Computed values

Cs1 Ga1 P1 [P4₂/mcm]; HSEsol; computed Eg (direct): 1.57 eV; ρ: 2.80 g/cm3; formation energy ΔEcp relative to the most competing phases: 165 meV/atom
Po1 Se3 Sr1 [Pnma]; vdW-DF-cx; computed Eg (direct): 0.28 eV
Al2 Mn1 O4 [Pnma]; r2SCAN+U; computed Eg (direct): 3.12 eV
Ba1 Ge2 N5 P1 [P2₁2₁2₁]; HSE06; computed Eg (direct): 3.83 eV
Cs2SnTe3 [P21/c]; HSE06; computed Eg (direct): 1.53 eV
Al1 Cu3 Ge1 S5 [Cc]; r²SCAN; computed Eg (direct): 0.82 eV
In1 S1 [R3m]; HSE06; computed Eg (direct): 1.66 eV; computed band gap with SOC: 1.66 eV; vs measured: In1 S1 (Pnnm): smallest direct gap = 2.45 eV (single crystal, 290 K, electroreflectance); In1 S1 (orthorhombic, Pnnm): band gap = 2.07 eV (4.2 K)
Ag2CdGeTe4 [I-42m]; HSE06; computed Eg (direct): 0.52 eV
Y4Rh3PtBiTe3 [R3m]; HSE06; computed Eg (direct): 0.43 eV
Cs1 Ge1 Sb3 Sn2 [Pnma]; HSE06; computed Eg (direct): 1.08 eV; ρ: 5.22 g/cm3; formation energy ΔEcp relative to the most competing phases: 31 meV/atom
Ag6 Si5 Te12 Zn3 [R3]; r²SCAN; computed Eg (direct): 0.70 eV
scheelite-type HfSiO₄ [I4₁/a]; HSE06; computed Eg (direct): 6.89 eV